First-principles data

When AgScSe₂ (P3m1) (in the AgAlSe₂ lattice) is calculated with DFT-LDA, the hole eff. mass (directional harmonic avg.) is 0.265 m0.
When Y₄S₃O₄ (Amm2) (at 3 gigapascals) is calculated with HSE06 hybrid DFT, the calculated minimum direct band gap is 3.261 eV.
We ran r2SCAN+rVV10 on V₂SSe₃ (Pmn2₁) ((001) in-plane biaxial strain of +3%) (remark: doubtful: the average over energy may be far from the value at the Fermi level itself, and can even change the other way) and found that its average DOS within approximately ±0.4 eV of the Fermi level is 0.505 states/eV per atom.
When CaNiO₂ (Pmmn) (at 2 gigapascals) is calculated with HSE06 hybrid DFT, the largest single-site spin moment (m_max) is 1.728 μB.
When Be₈HfTa₃ (Fmmm) is calculated with r2SCAN+SOC, the formation energy per atom is -0.22 eV atom⁻¹.
We ran r2SCAN+rVV10 on FePt₃Ni₂ (P1) (P1-ordered) and found that its total magnetic moment per atom is 0.99 μB/atom.
We ran DFT (PBEsol) on KTaO3 (Pm-3m) and found that its m_e* is 0.39 m0. Experiment gives it an electron mass of 0.8 m_e (perovskite, density-of-states, Seebeck coefficient).
We ran HSE06 hybrid DFT on MgZnO₂ (C2/m) and found that its calculated bandgap is 3.93 eV. In the lab, Mg0.5Zn0.5O (alloy) shows a band gap of 4.5 eV (film, metastable solid solution).
We ran HSE06 hybrid DFT on MnFe₂Ni (P4/mmm) ((001) in-plane biaxial strain of +1.6%) and found that its calculated bandgap is 0.00 eV.
We ran BEEF-vdW on ZrRuCo₄ (F-43m) ((001) in-plane biaxial strain of +2%) and found that its average DOS within approximately ±0.2 eV of the Fermi level is 1.107 states/eV per atom, its degree of spin polarisation around E_F is -61.54 % and its largest single-site spin moment (m_max) is 1.502 μB.
When MgCu₃S₂TeSe (Pm) is calculated with DFT (PBEsol), the volume is 20.6 Å³/atom.
When MgMnTeO₆ (P312) (at 2 gigapascals) is calculated with r2SCAN meta-GGA (remark: not the ground state), the total magnetic moment per atom is 0.33 μB/atom.
We ran rev-vdW-DF2 on SnSe (F-43m) and found that its formation energy per atom is -0.16 eV atom⁻¹. Measurements on SnSe (Pnma) find a formation enthalpy of -88.7 kJ/mol (298.15 K).
When Ca₃NiN₂O (P4/mmm) is calculated with DFT (PBEsol) (remark: not the ground state), the calculated bandgap is 0.00 eV.
We ran GFN1-xTB (tight binding) on C₄Si (R3m) and found that its m_e* is 0.77 m0.
When NiAg₄ (Immm) is calculated with r2SCAN+rVV10, the average DOS within approximately ±0.2 eV of the Fermi level is 0.465 states/eV per atom.
We ran DFT (PBEsol) on Eu₂STe (P4/mmm) and found that its volume is 28.2 Å³/atom.
We ran HSE06 hybrid DFT on a sheet of ScSbSe3 (+0.8% biaxial strain in its plane) and found that its calculated bandgap is 1.58 eV.
When SrS₃ (Aea2) ((001) in-plane biaxial strain of +1.2%) is calculated with DFT (PBEsol), the hole eff. mass (directional harmonic avg.) is 0.657 m0, the energy relative to the unstrained structure is 1.255 meV per atom and the mean in-plane stress (negative in compression) is 0.701 GPa.
We ran MACE-MPA-0+D3(BJ) (machine-learned potential) on C₄H₁₀Br₂CuN₁₀ (P-1) (at 4 gigapascals) and found that its lowest zone-center optical phonon frequency (negative if imaginary) is 57.51 cm⁻¹.
When C9H6AuClN3PS3 (P-1) is calculated with r2SCAN+D3(BJ), the volume is 13.9 Å³/atom. Experiment gives C9H6AuClN3PS3 (P-1) a volume of 14.09 Å³/atom (100 K, diffraction).
When Zn₅Se₄Te (Immm) is calculated with PET-OMat-S (machine-learned potential), the formation energy per atom is -0.35 eV atom⁻¹.
We ran HSE06@PBE on SrC₂ (P-1) and found that its calculated bandgap is 3.02 eV.
When CsHgN₃O₆ (R3) ((0001) in-plane biaxial strain of -4.5%, no out-of-plane cell relaxation) is calculated with TASK (remark: doubtful), the hole eff. mass (directional harmonic avg.) is 1.264 m0.